Benchmark for C7H13NO2 (P-1)

### Volume
| source | value | notes |
|---|---|---|
| r2SCAN+rVV10 | 7.43 Å³/atom | calculated |
| experiment | 8.07 Å³/atom | 293 K, diffraction |